Task: estimate the r2SCAN meta-GGA result for a neutral Au-on-Bi antisite in Au2Ag2SnBi (I4mm) (30-atom cell).
Answer: density of states within about 0.4 eV of the Fermi energy 0.339 states/eV per atom

Q: What does r2SCANh give for chalcostibite CuSbS2 (Pnma)?
A: The calculated largest E_g near the Fermi energy is 1.519 eV and the calculated HOMO-LUMO gap is 1.519 eV.
In experiments on it, the optical gap is 1.4 eV (taken as an indirect edge, at an unstated temperature, by diffuse reflectance, on a powder).

Task: estimate the HSE06 hybrid DFT result for the neutral N vacancy (VN) (next to 2 In, 3 Sc and 1 Y) in InN4Sc2Y (P2/m, #10) (periodic cell with 32 atoms).
Answer: calculated largest E_g near the Fermi energy 1.094 eV and calculated HOMO-LUMO gap 0.000 eV

Task: estimate the DFT (PBEsol) result for Bi2HgSn (Fm-3m, #225).
Answer: volume 28 Å^3/atom

Task: estimate the HSE06 hybrid DFT result for a neutral Mn-on-Ge antisite defect (MnGe) in Ge2Mn6P (P-62m, #189) (periodic cell with 27 atoms).
Answer: density of states within about 0.4 eV of the Fermi energy 0.372 states/eV per atom, spin polarization near the Fermi level -24.80 %, total magnetization of the cell 63.74 μ_B and maximum spin magnetic moment on a single atom 4.006 μ_B

Task: estimate the DFT (PBEsol) result for the (100) surface of MnNi2Zn (I4/mmm) (5.6 Å film).
Answer: average nearest-neighbor distance ⟨d_NN⟩ 2.434 Å, slab thickness between the outermost nuclei 3.921 Å and smallest interatomic separation 2.373 Å

Q: What does HSE06 hybrid DFT give for Ga5HfMg2(1 0 0) (I4/mmm, #139) (slab thickness = 6.0 Å) (remark: doubtful: it includes the strain energy of another functional's geometry)?
A: The γ_surf is 1.0 J m-2.

Q: What does HSE06 hybrid DFT give for Ag5CaLa4 (P4/mmm, #123) (remark: doubtful: it includes the strain energy of another functional's geometry)?
A: The ΔE_f is -0.3 eV per atom.

Q: What does TM give for Hg3Sr (P63/mmc, #194)?
A: The density of states within about 0.4 eV of the Fermi energy is 0.497 states/eV per atom.

Task: estimate the PET-MAD-S 1.6+D3(BJ) (machine-learned potential) result for an In dopant on a Sb site (InSb) in tetradymite-type Sb2SeTe2 (substitution level 1/14).
Answer: substitutional energy -0.8 eV

Q: What does r2SCAN meta-GGA give for AsPdRh (P4/nmm, #129)?
A: The ΔE_f is -0.5 eV per atom.

Task: estimate the rVV10 result for the neutral Zr vacancy (VZr) in Hf2NbS10Zr2 (P-3m1, #164) (periodic cell with 45 atoms) (remark: doubtful: the cells may differ in a second way, such as a distortion that only some of them made, so their differences needn't come from the stated change).
Answer: density of states within about 0.4 eV of the Fermi energy 0.173 states/eV per atom

Q: What does r2SCAN+D3(BJ) give for the neutral H vacancy (VH) (site 3 of 3) in H3ILiN (P21, #4) (periodic cell with 24 atoms)?
A: The average outward displacement of the defect's nearest neighbors is 0.050 Å and the largest displacement of a host atom is 0.746 Å.

Task: estimate the HSE03 result for Zr8NO2 (P-3m1).
Answer: density of states within about 0.4 eV of the Fermi energy 0.632 states/eV per atom

Task: estimate the DFT (PBEsol) result for the (100) surface of Y2Sb (I4/mmm) (6.6 Å film).
Answer: work function φ 3.2 eV

Task: estimate the r2SCAN meta-GGA result for Co5Fe2Si(1 0 0) (Pbam, #55) (slab thickness = 7.2 Å).
Answer: density of states within about 0.2 eV of the Fermi energy 0.531 states/eV per atom, spin polarization near the Fermi level -44.31 % and maximum spin magnetic moment on a single atom 3.232 μ_B

Task: estimate the vdW-DF-cx result for the neutral Au vacancy (VAu) (4-fold site) in Au3Ba2Ga4Ge (P-4m2, #115) (pure-element reservoirs, 30-atom supercell) (remark: doubtful: it includes the strain energy of another functional's geometry).
Answer: E_form 1.1 eV

Q: What does DFT-LDA give for a neutral Cu vacancy in CaCu6O8 (Fm-3m) (30-atom cell, from the pure elements) (remark: doubtful: it includes the strain energy of another functional's geometry)?
A: The E_form is 3.1 eV.

Task: estimate the r2SCAN+D3(BJ) result for a sheet of Cd2SnBr6 (C2/m) (1 layer).
Answer: ΔE_f -1.1 eV per atom

Q: What does SCAN+rVV10 give for Pd substituting for Ag in CaAg2O4 (I41/a) (1 in 8) (remark: doubtful: it includes the strain energy of another functional's geometry)?
A: The substitutional energy is -0.5 eV.

Q: What does DFT (PBEsol) give for CrGeO4 (I41md, #109)?
A: The isotropic aggregate V_S is 4.818 km s⁻¹ and the θ_D from elastic constants is 758.0 K.

Task: estimate the MACE-MPA-0 (machine-learned potential) result for O substituting for N (site 2 of 4) in Sc5Al3N8 (P2/m) (1 in 16).
Answer: substitutional energy -3.2 eV

Task: estimate the HSE06 hybrid DFT result for V2S3 (P-1) (remark: doubtful).
Answer: density of states within about 0.4 eV of the Fermi energy 0.073 states/eV per atom, spin polarization near the Fermi level 97.52 % and maximum spin magnetic moment on a single atom 1.941 μ_B

Task: estimate the PET-OMAD-S (machine-learned potential) result for Pd4Si (P4/nbm).
Answer: G_H 47.51 GPa, polycrystalline Young's modulus (Hill) 131.1 GPa, C11 264.4 GPa, C12 166.2 GPa, C13 136.8 GPa and C33 235.7 GPa
Experimentally, Pd4Si (amorphous) has a shear modulus of 35.5 GPa (293 K) and a Young's modulus of 88 GPa.